Simulation summary

Formula	Space group	Theory	Remark	Result	expt.
MgTe/MgS0.375Te0.625 on MgS0.1875Te0.8125(001)	-	HSE06 + spin-orbit coupling	-	electron barrier from the first layer into the second -0.384 eV; hole barrier from the first layer into the second 0.135 eV; calculated first layer's gap 3.02 eV; calculated second layer's gap 2.77 eV	-
Al0.6875Ga0.3125As0.6875P0.3125/In0.0625Al0.3125Ga0.625P heterostructure (substrate: In0.3125Al0.6875P(001))	-	HSE06 + spin-orbit coupling	-	electron barrier from the first layer into the second -0.0807 eV; hole barrier from the first layer into the second 0.0451 eV; calculated first layer's gap 1.99 eV; calculated second layer's gap 1.96 eV	-
Ag(111) on BaO(001) (rock salt structure)	-	r2SCAN+rVV10 with HSE06 band edges	-	electron barrier 2.34 eV	-
fcc Al(110)/perovskite GdGaO3(001) interface	-	r2SCAN+rVV10	this method failed a lab check: work of separation	work of separation 1.93 J/m²	-
Cr(110) in contact with LiCl(110)	-	r2SCAN+rVV10	this method failed a lab check: a work of adhesion's change between two substrates	work of separation 0.820 J/m²; work of adhesion (at most twice the metal's surface energy) 0.818 J/m²; contact angle 138 degrees	-
In(101) on AlF3(10−10) (rhombohedral trifluoride structure)	-	r2SCAN+rVV10	this method failed a lab check: a work of adhesion's change between two substrates	work of separation 0.150 J/m²; work of adhesion (at most twice the metal's surface energy) 0.154 J/m²; contact angle 135 degrees	-
rhombohedral Bi2Te2Se(0001)/cubic BaF2(111) interface	-	r2SCAN+rVV10	-	work of separation 0.300 J/m²; shortest distance across 3.50 Å; interface dipole 0.0720 eV	-
Mo(110) in contact with LaAlO3(10−14)	-	r2SCAN+rVV10 with HSE06 band edges	-	electron barrier 1.28 eV	-
B2 YAg(111)/rhombohedral Bi2GeTe4(0001) interface	-	r2SCAN+rVV10	-	shortest distance across 2.98 Å; interface dipole -2.12 eV	-
P63mc CdSe(0001)A on R-3m Sb2Te3(0001)	-	r2SCAN+rVV10 with HSE06 band edges	-	valence offset (film less substrate) -0.443 eV; conduction offset (film less substrate) 0.803 eV	-
bcc Li(111)/tetragonal Ta2B(001) interface	-	r2SCAN+rVV10	-	work of separation 2.30 J/m²; shortest distance across 2.29 Å; contact potential -2.61 eV	-
Ag3Ni on amorphous HfO2	-	r2SCAN	a learned potential made the glass	work function of the parted electrode 4.28 eV; unrelaxed work of separation 0.785 J/m²	-
P63/mmc Mg(0001) on Pnma SrZrO3(001)	-	r2SCAN+rVV10	-	shortest distance across 1.97 Å; interface dipole 1.59 eV	-
BaZrN2	P4/nmm	r2SCAN+rVV10	-	calculated band gap 1.43 eV	band gap 1.97 eV (polycrystal, optical absorption edge)
Au(001) in contact with LiGaO2(010)	-	r2SCAN+rVV10	-	spacing 2.14 Å	-
TiO2(110) (P42/mnm)/cubic Li2Te(110) interface	-	r2SCAN+rVV10	-	work of separation 0.895 J/m²; shortest distance across 1.98 Å; interface dipole 0.250 eV	-